Computed values

At the r2SCAN+rVV10 level, the Ag_{i} defect in HgMg3Se8Sn2 (space group C2/m) shows an effective volume of one added silver atom of 6.0 Å3 and a change in total magnetic moment of the cell on adding one Ag atom of 0.00 μB.
According to hybrid DFT (HSE06), LiFeO2 (space group Fd-3m) has a maximum local magnetic moment of 4.04 μB and a volume magnetization μ0M of 1.61 T. In the lab, LiFeO2 (tetragonal, I41/amd) shows an ordered moment of 4.5 μB (for Fe, 77 K).
According to HSEsol, Ca36IrN11Te18 (space group P321) has an atomic volume of 24.6 Å³ per atom.
At the DFT (r2SCAN) level, the (141) surface of TiNb2B4 (space group Immm) shows a surface formation energy of 3.26 J/m^2.
At the r2SCAN+U level, AlAsNiO5 (space group C2/c) shows a bulk modulus of 138 GPa.
At the DFT (r2SCAN) level, Cu2O11Ti5 (space group P-1) shows a ΔEf of -2.79 eV/atom.
At the DFT (r2SCAN) level, the (10-11) hexagonal pentatitanium trisilicide surface shows a WF of 3.55 eV. Experimentally, Ti5Si3 (P63/mcm) has a work function of 3.71 eV.
At the DFT (r2SCAN) level, BiRuSe (space group P21/c) shows an atomic volume of 21.2 Å³ per atom.
At the r2SCAN+rVV10 level, GeS (space group P3m1) shows a total magnetic moment per atom of 0.00 μB per atom.
At the DFT (r2SCAN) level, the (001) Fe9LaSi4 surface (space group I4/mcm) shows a surface formation energy of 1.81 J/m^2.
At the r2SCAN+U level, CuCrO2 (cuprous chromite) (space group R-3m) shows a bulk modulus of 170 GPa. In experiments on CuCrO2 (R-3m), the bulk modulus is 156.7 GPa (powder, high-pressure X-ray diffraction).
According to DFT (r2SCAN), S24Sc4Zr9 (space group C2/m) has a shear modulus G of 23 GPa and a Young's modulus of elasticity of 57 GPa.
At the DFT (r2SCAN) level, GaPtTa (space group F-43m) shows a ΔEf of -0.69 eV/atom.
At the DFT (r2SCAN) level, the (100) surface of Li2ZnMn3O8 (space group P213) shows a VBM depth below vacuum of 5.50 eV.
According to hybrid DFT (HSE06), Al7As9Ga2 (space group P3m1) has a calculated band gap Eg of 1.89 eV.
According to the study of a defect (r2SCAN+rVV10, against HSE06's band edges), In on Sn's site in Sc2Sn3Br12 (space group R3c) has an impurity formation energy for a Fermi level at the center of the band gap of 0.28 eV.
At the r2SCAN+rVV10 level, BaCuGeO (space group P4/nmm) shows a total magnetic moment per atom of 0.00 μB per atom.
At the DFT (r2SCAN) level, AlFe3Sc2 (space group P6_3/mmc) shows a shear modulus G of 67 GPa and a Young's modulus of elasticity of 166 GPa.
According to r2SCAN+rVV10, chalcopyrite AGSe has a ΔEf of -0.52 eV/atom. As measured, AgGaSe2 (I-42d) has a formation enthalpy of -239.4 kJ/mol (298 K, EMF).
At the hybrid DFT (HSE06) level, Ca4O10Ti3 (space group Pbca) shows an atomic volume of 11.6 Å³ per atom.
According to r2SCANh, Ca8CsGa9O42Si6Ta2W (space group C2) has a mass per unit volume of 4.72 g/cm³.
At the hybrid DFT (HSE06) level, HfSn2 (space group P6_222) shows a ΔEf of -0.31 eV/atom.
According to DFT (r2SCAN), Er4RuOs (space group C2/c) has a bulk modulus of 75 GPa.
At the DFT (r2SCAN) level, the (211) InPd surface (space group Pm-3m) shows a surface formation energy of 0.99 J/m^2.